Simulation summary

Calculations on ZrCu2Cd (Fm-3m, #225) with DFT-LDA yield an electronic DOS in a window of about ±0.2 eV centered on the Fermi energy of 0.355 states/eV per atom and an avg. Fermi velocity vF of 5.424 10⁵ m/s.
Calculations on Sr2NbSnO6 (P4/mmm) with GGA-PBEsol yield an electronic DOS in a window of about ±0.2 eV centered on the Fermi energy of 0.246 states/eV per atom.
With GGA-PBEsol, we obtain for Ti4Nb2CN5 (P-3m1, #164) an atomic volume of 9.8 Å3/atom.
With SevenNet-l3i5 (machine-learned potential), we obtain for rock-salt CuO an atomic volume of 9.5 Å3/atom. When CuO (C2/c) is measured, the volume is 10.11 Å³/atom (diffraction).
With GGA-PBEsol, we obtain for W3MoSe6Te2 (Pmm2, #25) (-2% [001] uniaxial strain) (remark: doubtful: the k-points may have missed a band edge, or a crossing of bands) a CBM effective mass of 0.60 mₑ.
Calculations on Ga2AlPAs2 (P3m1, #156) (-2.4% [0001] uniaxial strain) with GGA-PBE yield an average transverse strain of 0.466 %.
With PBE+U, we obtain for EuNi4Cd4 (P6_3/mmc, #194) a net magnetization of 0.78 Bohr magnetons per atom.
Calculations on VWGe2Si2 (P4/mmm, #123) ((001) in-plane biaxial strain of -2%) with r2SCAN meta-GGA yield a strain perpendicular to the (001) plane of 0.934 %.
Calculations on MgCdZnO3 (Cm, #8) with DFT-LDA yield an atomic volume of 12.9 Å3/atom.
Calculations on ordered Ge0.5Si0.5O2 (Cmmm, #65) with GGA-PBE yield a G_Hill of 157.2 GPa and a VRH-averaged elastic modulus E of 386.2 GPa.
With r2SCAN meta-GGA, we obtain for HgIn (R-3m, #166) (remark: doubtful: the k-mesh, or the interpolation on it, may be too coarse) an atomic volume of 25.7 Å3/atom. When it is measured, the volume is 24.25 Å³/atom (diffraction).
With r2SCAN meta-GGA, we obtain for ScBi2GaO6 (R-3) (-3% biaxial strain in the (0001) plane) a CBM effective mass of 0.43 mₑ.
With GGA-PBEsol, we obtain for Be3ZnO4 (Amm2, #38) (+2.25% [010] uniaxial strain) a CBM effective mass of 0.45 mₑ.
Calculations on BiAlO3 (R3m, #160) with PBE0@PBE yield a theoretical lowest direct band-gap energy E_dir of 4.763 eV.
With GGA-PBEsol, we obtain for Pr2O3 (P-3m1) an atomic volume of 14.5 Å3/atom. Measurements on Pr2O3 (P321) find a volume of 15.40 Å³/atom (diffraction).
Calculations on TaIrO4 (P2_1/c, #14) (under an applied pressure of 10 GPa) with r2SCAN meta-GGA yield an atomic volume of 9.9 Å3/atom.
Calculations on Mg2GeO2S2 (Cm) with GGA-PBEsol yield a theoretical band gap Eg of 1.04 eV.
With GGA-PBEsol, we obtain for NiPd (R-3m) (at 3 GPa) an electronic DOS in a window of about ±0.2 eV centered on the Fermi energy of 1.557 states/eV per atom, an avg. Fermi velocity vF of 2.982 10⁵ m/s, an electron spin polarization in an energy window around EF of -75.74 % and a largest single-site spin moment (m_max) of 0.840 μB.
With GGA-PBE, we obtain for PbGeH8 (Amm2, #38) (remark: doubtful: it relaxed to a cell whose proportions differ from the given one's by over 8%) an electronic DOS in a window of about ±0.2 eV centered on the Fermi energy of 0.181 states/eV per atom.
With EAM (force field), we obtain for Co2Ni3Cu2 (Cm, #8) (+1.6% [001] uniaxial strain) an atomic volume of 11.3 Å3/atom.
Calculations on Pb2BiNbO6 (Pmm2, #25) with LAK (remark: doubtful: it includes the strain energy of another functional's geometry) yield a heat of formation of -1.88 eV per atom.
With PBE+D3(BJ), we obtain for massicot (PbO) (sheared by +2.25% between the [001] and [100] axes) a CBM effective mass of 0.31 mₑ.
Calculations on ordered Mg0.375Zn0.625O (P3m1, #156) (+2% [1-100] uniaxial strain) with GGA-PBEsol yield an atomic volume of 11.9 Å3/atom.
Calculations on LaScO3 (C2/m, #12) (under an applied pressure of 3 GPa) with CHGNet 0.3.0 (machine-learned potential) yield an atomic volume of 13.9 Å3/atom. Experiment gives LaScO3 (Pnma) at ambient pressure a volume of 13.31 Å³/atom (diffraction).
With GGA-PBE, we obtain for Sc2CaSnO6 (R3) a heat of formation of -2.86 eV per atom.
Calculations on Cr2WAlN4 (P3m1, #156) with MACE-MPA-0 (machine-learned potential) yield a G_Hill of 121.8 GPa, a VRH-averaged elastic modulus E of 315.2 GPa, a C11 of 451.8 GPa, a C12 of 167.6 GPa, a C13 of 141.1 GPa and a C33 of 490.3 GPa.
With WC, we obtain for V4AlSe8 (F-43m, #216) a net magnetization of 0.37 Bohr magnetons per atom.
With Stillinger-Weber (force field), we obtain for 4H-ZnS ((10-10) in-plane biaxial strain of -0.8%) an atomic volume of 19.6 Å3/atom. Measurements on unstrained ZnS (4-layer polytype, P63mc) find a volume of 19.81 Å³/atom (diffraction).
With GGA-PBEsol, we obtain for NiGeSTe (R3m) (on the lattice of SnGeSTe) an electronic DOS in a window of about ±0.2 eV centered on the Fermi energy of 1.011 states/eV per atom and an avg. Fermi velocity vF of 2.362 10⁵ m/s.
With PBE+U, we obtain for Cu2V2O6Te (C2/m) an atomic volume of 14.2 Å3/atom.
Calculations on Nb2Ti3W3N8 (P3m1, #156) (+3% biaxial strain in (0001), no Poisson relaxation) with DFT-LDA yield an electronic DOS in a window of about ±0.4 eV centered on the Fermi energy of 0.378 states/eV per atom.
Calculations on Ti2CoAl3 (Pmm2, #25) with DFT-LDA yield a net magnetization of 0.00 Bohr magnetons per atom.